Calculated properties

cubic BaSnO3, started as R3m
functional: GGA-PBEsol
volume per atom: 14 A^3/atom
experimental value: volume = 13.87 Å³/atom (diffraction)

SrPt2As2 in P4/nmm, -0.75% uniaxial strain along [100]
functional: GGA-PBE
volume per atom: 21 A^3/atom